Simulation summary

According to r2SCAN, WCrO3F2 in P21/m has a magnetic moment of 0.6 μB per atom.

According to PBE, MnFeAl2 in P4/mmm (-1.5% uniaxial strain along [100], other dimensions held) has a magnetic moment of 0.6 μB per atom. In experiments on unstrained MnFeAl2 (alloy, Pm-3m), the saturation moment per atom is 0.4725 μB (5 K, vibrating sample magnetometry).

According to PW91, RhCo in Pm-3m has a magnetic moment of 1.5 μB per atom.

At the r2SCAN level, CoAuCuIn in F-43m shows a magnetic moment of 0.4 μB per atom.

At the revPBE level, VHfCN in P4/mmm (remark: doubtful) shows a magnetic moment of 0.1 μB per atom.

According to PBE, Fe3RhN in Pm-3m has a magnetic moment of 1.4 μB per atom. Experiment gives it a net moment of 1.66 μB/atom (from the saturation magnetisation).

According to LDA, an atomically thin sheet of MnFeBr4 (+2% uniaxial strain in its plane, at right angles to a shortest lattice vector) has a magnetic moment of 1.5 μB per atom.

At the r2SCAN level, FePtPd2 in Fm-3m (at 6 GPa) shows a magnetic moment of 1.0 μB per atom.

At the PBE level, Fe2PtNi9 in P4/mmm (+3% biaxial strain in the (001) plane, other dimensions held) shows a magnetic moment of 1.0 μB per atom.

At the PBE level, beta-NiMn shows a magnetic moment of 2.2 μB per atom.

At the PBE level, TiFe6Ge6 in P6/mmm shows a magnetic moment of 0.0 μB per atom.

At the r2SCAN level, CoRu2 in P-3m1 shows a magnetic moment of 0.7 μB per atom.

According to r2SCAN, Co2NbWO8 in C2/m has a magnetic moment of 0.0 μB per atom.

At the PBEsol level, Pb2WReO6 in Fm-3m shows a magnetic moment of 0.0 μB per atom.

According to PBE, IrMnSb in F-43m (on the lattice of NiMnSb) has a magnetic moment of 1.0 μB per atom. As measured, unstrained IrMnSb (C1_b half-Heusler, F-43m) has a saturation moment per atom of 1.27 μB.

At the PBEsol level, Pb4FeRuTa2O12 in I4/mmm (-1% uniaxial strain along [100]) shows a magnetic moment of 0.3 μB per atom.

At the PBE level, chromium(II,III) fluoride in C2/c (-0.75% uniaxial strain along [010]) shows a magnetic moment of 1.0 μB per atom.

According to r2SCAN, CsFeNiF5 in Imma has a magnetic moment of 0.2 μB per atom.

According to PBEsol, Nb3VO8 in Cmmm (-1.2% uniaxial strain along [001]) has a magnetic moment of 0.2 μB per atom.

According to PBE, TaNb2TiCo8 in P3m1 (+1.5% uniaxial strain along [0001]) has a magnetic moment of 0.3 μB per atom.

At the r2SCAN level, PdFe in C2/m shows a magnetic moment of 1.7 μB per atom. In experiments on Fe0.5Pd0.5 (alloy, Fm-3m), the saturation moment per atom is 1.604 μB.

At the PBE level, PtNi in R-3m (on the lattice of PtCu) shows a magnetic moment of 0.5 μB per atom. When unstrained PtNi (disordered, Fm-3m) is measured, the saturation moment per atom is 0.25 μB (disordered, vibrating sample magnetometer).

According to r2SCAN, AuCoO3 in Cmcm has a magnetic moment of 0.0 μB per atom.

At the PBEsol level, an atomically thin sheet of manganese phosphorus trisulfide (remark: not the ground state) shows a magnetic moment of 1.0 μB per atom.

At the PW91 level, FeCo3PdNi3 in P-4m2 (+2.4% uniaxial strain along [001], other dimensions held) shows a magnetic moment of 1.2 μB per atom.

At the PBEsol level, Ni in Fm-3m (remark: doubtful) shows a magnetic moment of 0.6 μB per atom. Measurements on it find a saturation moment per atom of 0.604 μB (extrapolated to 0 K).

At the PBE+U level, Li2MnAlF7 in Imma shows a magnetic moment of 0.0 μB per atom.

According to HSE06, nickel tungstate in P2/c has a magnetic moment of 0.3 μB per atom.

At the r2SCAN level, bcc iron in Im-3m (at 2 GPa) shows a magnetic moment of 2.6 μB per atom. Measurements on Fe (Im-3m) at ambient pressure find a saturation moment per atom of 2.22 μB (from saturation magnetisation).

According to r2SCAN, Sr2FeVO6 in P4/mmm (at 16 GPa) has a magnetic moment of 0.3 μB per atom.

At the r2SCAN+rVV10 level, nickel phosphorus triselenide in R3 shows a magnetic moment of 0.0 μB per atom.

At the r2SCAN level, α-Fe2O3 in R-3c shows a magnetic moment of 0.0 μB per atom. When it is measured, the saturation moment per atom is 0.002 μB (α (hematite), in a saturating field, along perpendicular to [111], weak ferromagnetic moment of canted antiferromagnet).